DFT results

When Cd2CaCs2Te4 (C2/m) is calculated with MACE-MPA-0 (machine-learned potential), the bulk modulus K is 15 GPa.
We ran MACE-MPA-0 (machine-learned potential) on ordered Mg0.5Hg0.5S0.25Te0.75 (R3m) and found that its bulk modulus K is 37 GPa.
We ran PBEsol on Al4Ga2PNAs4 (Cm) and found that its bulk modulus K is 83 GPa.
When Ga2NbTi (P4/mmm) is calculated with PBEsol, the bulk modulus K is 147 GPa.
We ran SevenNet-0 (machine-learned potential) on IrCoSb2Te2 (P2_1) and found that its bulk modulus K is 110 GPa.
We ran PBEsol on MgAgSn2 (P4/mmm) and found that its bulk modulus K is 62 GPa.
We ran PBEsol on Lu2N (R-3m) and found that its bulk modulus K is 99 GPa.
When ordered ZnSnBiP0.5As0.5 (P1) is calculated with r2SCAN, the bulk modulus K is 51 GPa.
When B6SbP5 (P31m) is calculated with PBEsol, the bulk modulus K is 157 GPa.
We ran r2SCAN on Cu3Au-type Cu3Pt and found that its bulk modulus K is 191 GPa.
We ran PBEsol on AuHfTi (P-3m1) and found that its bulk modulus K is 139 GPa.
When MgBa2S2Br2 (I4/mmm) is calculated with PBEsol, the bulk modulus K is 40 GPa.
Measurements on FeAsS (P21/c) find a bulk modulus of 123 GPa (powder, synchrotron X-ray diffraction in a diamond anvil cell to 28.2 GPa). When arsenopyrite iron arsenide sulfide (external pressure of 3 GPa) is calculated with PBEsol, the bulk modulus K is 179 GPa.
When IrKTe2 (P-3m1) is calculated with PBEsol, the bulk modulus K is 50 GPa.
We ran PBEsol on SnLaAl (I4/mmm) and found that its bulk modulus K is 63 GPa.
We ran SevenNet-0 (machine-learned potential) on Ni3Pt6Co2Fe (C2/m) and found that its bulk modulus K is 223 GPa.
When Zr3Se2S (R32) is calculated with GFN1-xTB (tight binding), the bulk modulus K is 56 GPa.
When SrLi2SiS4 (I-42m) is calculated with PET-MAD-S 1.6 (machine-learned potential), the bulk modulus K is 47 GPa.
When V4NbZr (F-43m) is calculated with PET-OMat-S (machine-learned potential), the bulk modulus K is 141 GPa.
We ran rVV10 on MgAl2SnO6 (P-3m1) and found that its bulk modulus K is 90 GPa.
When Cd3SSeTe (Cm) is calculated with SevenNet-0 (machine-learned potential), the bulk modulus K is 41 GPa.
When SnGe7C4 (P3m1) is calculated with PBEsol, the bulk modulus K is 110 GPa.
When RbKMgH4 (I4mm) is calculated with PET-OMAD-S (machine-learned potential), the bulk modulus K is 20 GPa.
We ran PET-OMAD-S (machine-learned potential) on CdBeSi2As4 (I-4) and found that its bulk modulus K is 71 GPa.